CuPdSbSeS [Cmc21, orthorhombic] by SevenNet-0 (machine-learned potential) → volume 20.6 Å³/atom
NaO [P63/mmc, hexagonal] by DFT-PBEsol → volume 12.4 Å³/atom [lab value: NaO (P-62m): volume = 12.48 Å³/atom (diffraction)]
Bi2PbBa2 [Ibam, orthorhombic] by DFT (r2SCAN) → volume 43.6 Å³/atom
CdMg5SSe5 [P3m1] by DFT (r2SCAN) → volume 26.0 Å³/atom
NiAs-type SnPt [P63/mmc, hexagonal] by DFT (r2SCAN) → volume 20.4 Å³/atom [lab value: volume = 19.78 Å³/atom (diffraction)]
Ta7Ir [Im-3m] by HSE12s → volume 17.3 Å³/atom
VNb10 [C2/m, monoclinic] by DFT-PBEsol → volume 17.1 Å³/atom
Ni4PdCoPt2Si4 [Amm2, orthorhombic] by SOGGA11 → volume 12.9 Å³/atom
Ga4Mn3 [Immm, orthorhombic] by MACE-MPA-0 (machine-learned potential) → volume 14.4 Å³/atom
Ni2Pd3CoFe2 [R3m, rhombohedral] by PET-OMat-S (machine-learned potential) → volume 13.0 Å³/atom
SnCdBr6 [P3, trigonal] by DFT-PBEsol → volume 30.4 Å³/atom
Nb2Ti2B3 [R-3m, rhombohedral] by DFT-PBEsol → volume 12.7 Å³/atom